Computed values

As measured, unstrained SiO2 (P3221) has a highest zone-centre phonon of 1157 cm⁻¹ (1.5 K, infrared reflectivity fit). With r2SCAN meta-GGA, we obtain for SiO2 [P3121, trigonal] (+3.6% biaxial strain in the (0001) plane, other dimensions held) (remark: without LO-TO splitting) a top optical phonon of 1173 cm⁻¹.

Calculations on Mn2FeCo [Pmm2, orthorhombic] (+2% uniaxial strain along [001]) with MACE-MPA-0 (machine-learned potential) yield a volume of 10.7 Å³ per atom.

Calculations on HfTi3Si4 [Pm] (+2% biaxial strain in the (001) plane) with r2SCAN meta-GGA yield a density of states within about 0.2 eV of the Fermi level of 0.277 states/eV per atom, an energy relative to the unstrained cell of 10.79 meV/atom and a mean in-plane stress, positive in tension of 5.652 GPa.

Calculations on LiICl2 [R-3m, rhombohedral] with DFT-LDA (remark: without LO-TO splitting) yield a top optical phonon of 443 cm⁻¹.

With GW (G0W0 from PBE), we obtain for Mg2TiGeO6 [R3, rhombohedral] (-2.4% biaxial strain in the (10-10) plane) a computed band gap of 5.35 eV.

Calculations on InAlPSb [Pmm2, orthorhombic] (+2% biaxial strain in the (001) plane, other dimensions held) with DFT (PBE) (remark: without LO-TO splitting) yield a top optical phonon of 330 cm⁻¹.

With DFT (PBE), we obtain for Al2Ni [Immm] a volume of 13.5 Å³ per atom.

Calculations on GeSi3O8 [C2/m, monoclinic] (at 2 GPa) with rigid-ion Morse (force field) yield a volume of 8.6 Å³ per atom.

With PBEsol+D3, we obtain for Mg2ZnO3 [P-3m1, trigonal] (+1% biaxial strain in the (11-20) plane, other dimensions held) a mean electron mass of 0.30 electron masses.

Calculations on W3C [Pnma, orthorhombic] (-1.6% biaxial strain in the (010) plane) with r2SCAN meta-GGA yield a longest distance from W to its first shell of neighbours of 2.210 Å and a strain normal to the (010) plane of 1.593 %.

With PBE+D3(BJ), we obtain for α-BiI [C2/m, monoclinic] (started as C2/m (form 2)) a shortest distance from Bi to another atom of 3.038 Å.

With SevenNet-0 (machine-learned potential), we obtain for ZrCo6Ge3Si3 [P-6m2, hexagonal] (+2.4% biaxial strain in the (0001) plane) a volume of 13.2 Å³ per atom.

Calculations on rhombohedral LaGaO3 [R-3c] (+1.5% uniaxial strain along [0001], other dimensions held) with PET-OMat-S (machine-learned potential) yield an energy relative to the unstrained cell of 2.338 meV/atom and a uniaxial stress, positive in tension of 3.993 GPa.

With r2SCAN meta-GGA, we obtain for KCa2V3O10 [P4/mmm, tetragonal] a net moment of 0.00 μB per atom.

With DFT (PBEsol), we obtain for CoPtNi6 [P4/mmm, tetragonal] an energy of formation of -0.02 eV per atom.

With DFT-LDA, we obtain for Mo3Co [Pm-3n, cubic] (on the lattice of Mo3Ir) a density of states within about 0.2 eV of the Fermi level of 1.367 states/eV per atom, a spin polarisation near the Fermi level of -19.58 % and a largest spin moment on one atom of 0.832 μB.

With PET-OMAD-S (machine-learned potential), we obtain for Ta2SSe3 [Cm, monoclinic] (remark: doubtful: it includes the strain energy of another functional's geometry) an energy relative to the Pm order of -0.380 meV/atom.

With WC, we obtain for Fe3Mn6GeSi2 [P-3m1, trigonal] (-2.25% biaxial strain in the (0001) plane) a net moment of 0.54 μB per atom.

Calculations on famatinite (Cu3SbS4) (+1.5% biaxial strain in the (001) plane, other dimensions held) with r2SCAN meta-GGA yield a mean distance to the nearest neighbour of 2.331 Å, a shortest distance from S to its first shell of neighbours of 2.311 Å and a longest distance from S to its first shell of neighbours of 2.458 Å.

With MACE-MPA-0 (machine-learned potential), we obtain for RbBr [Pm-3m, cubic] (+6.75% shear strain between [001] and [110]) an energy relative to the unstrained cell of 3.064 meV/atom and a shear stress of 0.391 GPa.

With DFT (PBEsol), we obtain for NaAlS2 [I41/amd, tetragonal] a computed band gap of 2.08 eV.

With r2SCAN meta-GGA, we obtain for GaAlNP [P3m1, trigonal] (remark: doubtful) an elastic constant C44 of 57.05 GPa, a Poisson's ratio (Hill average) of 0.333, a Vickers hardness (empirical estimate) of 6.766 GPa, a longitudinal speed of sound in a polycrystal of 6.821 km/s, a transverse speed of sound in a polycrystal of 3.413 km/s and an elastic Debye temperature of 459.2 K.

Calculations on SnSi3O8 [C2/m] (+1% uniaxial strain along [010]) with PET-OMat-S (machine-learned potential) yield a volume of 9.1 Å³ per atom.

Calculations on SiSn [P3m1, trigonal] with DFT (PBEsol) yield an energy of formation of 0.16 eV per atom.